Formula; Space group; Case; Method; Remark; Result; expt.
Ba₄PtP; P2/m, monoclinic; +1% biaxial strain in the (010) plane; PBEsol; -; mean atomic volume 46 Å³ per atom; -
RbNaMg2Sb2; P4mm; on the lattice of RbNaMg2As2; PBEsol+D3(BJ); -; calculated band gap Eg 0.8 eV; -
CdZn₂SSe₂; Cm, monoclinic; -; r2SCAN; without LO-TO splitting; highest phonon wavenumber at q = 0 (without LO–TO splitting) 299 1/cm; -
Al₇P₄Sb₃; R3m, rhombohedral; -; SevenNet-0 (machine-learned potential); without LO-TO splitting; highest phonon wavenumber at q = 0 (without LO–TO splitting) 420 1/cm; -
BaAg₃Ga; I4mm, tetragonal; -; PET-OMat-S (machine-learned potential); -; mean atomic volume 25 Å³ per atom; -
MoAs; P6̄m2, hexagonal; -3% uniaxial strain along [0001], other dimensions held; PBEsol; -; "product of resistivity and electron mean free path in the ab plane 13.13 10⁻¹⁶ Ω m²; ρ0λ along c 9.746 10⁻¹⁶ Ω m²; energy relative to the unstrained structure 19.75 meV per atom; uniaxial stress (+ tensile, − compressive) -13.89 GPa"; -
BaCaAg₂Sn₂; Imm2, orthorhombic; -; MACE-MPA-0 (machine-learned potential); -; ΔEf -0.5 eV/atom; -
K₂CaMgAs₂; P4̄m2, tetragonal; -; HSE06; -; calculated band gap Eg 1.9 eV; -
Ge2TeSe4S2; C2; -1% uniaxial strain along [010]; rVV10; without LO-TO splitting; highest phonon wavenumber at q = 0 (without LO–TO splitting) 289 1/cm; -
Hf2TaAlC4; Pmmm; -; PBEsol; -; mean atomic volume 11 Å³ per atom; -
AlInS₃; Cc, monoclinic; -; PET-OMat-S+D3(BJ) (machine-learned potential); -; "Γ-point frequency of the computational cell's topmost phonon branch 496.8 1/cm; mixing energy relative to In₂S₃ and Al₂S₃ in the I41md structure -7.371 meV per atom"; -
PtNiAgAl₃; P4mm, tetragonal; -; PBEsol; -; average DOS within approximately ±0.4 eV of the Fermi level 0.319 states/eV per atom; -
wurtzite BeO; -; at 4 GPa; PBEsol+D3; -; calculated minimum vertical band gap 7.633 eV; BeO (wurtzite, P63mc) at ambient pressure: band gap 10.6 eV
SrCaLa₂Rh; P4/mmm, tetragonal; -; MACE-MPA-0 (machine-learned potential); -; "polycrystalline shear modulus in the Voigt-Reuss-Hill approximation 14.41 GPa; Hill Young's modulus EH 37.85 GPa; c11 65.52 GPa; c12 31.82 GPa; c13 19.32 GPa; c33 43.23 GPa"; -
CaTeF₆; Fm3̄m, cubic; -; PBEsol; -; CBM effective mass 1.12 m_e; -
Al₄NPAs₂; P4̄2m, tetragonal; -; HSE06; without LO-TO splitting; highest phonon wavenumber at q = 0 (without LO–TO splitting) 511 1/cm; -
Al₄As₃Sb; Amm2, orthorhombic; -; PET-MAD-S 1.6 (machine-learned potential); -; "polycrystalline shear modulus in the Voigt-Reuss-Hill approximation 35.76 GPa; Hill Young's modulus EH 89.97 GPa; ν (Hill average) 0.258; Vickers hardness predicted by an empirical model 5.400 GPa; longitudinal wave speed cL in a polycrystal 5.338 km/s; vt (polycrystal) 3.049 km/s"; -
Ti3Au; P4/mmm; -; HSE06; -; mean atomic volume 17 Å³ per atom; Ti3Au (Pm-3m): volume 17.83 Å³/atom (diffraction)
Li₂Nb₂Se₃Te; P3m1, trigonal; -; PBEsol; -; θD from the mean sound velocity 337.4 K; -
BaTl2As2; R-3m; -; PET-OMat-S (machine-learned potential); -; "polycrystalline shear modulus in the Voigt-Reuss-Hill approximation 18.67 GPa; Hill Young's modulus EH 46.55 GPa; c11 59.94 GPa; c12 12.64 GPa; c13 18.30 GPa; c33 57.54 GPa"; -
KSe; P6₃/mmc, hexagonal; -; PBEsol; without LO-TO splitting; highest phonon wavenumber at q = 0 (without LO–TO splitting) 252 1/cm; -
MgZnGeS4; I-4; -; PBEsol; -; bulk modulus 40 GPa; -
YAu₂Al₃; P6/mmm, hexagonal; -; LDA; -; mean atomic volume 18 Å³ per atom; -
Mn₃MoS₈; R3̄m, rhombohedral; -; rVV10; doubtful; mean atomic volume 19 Å³ per atom; -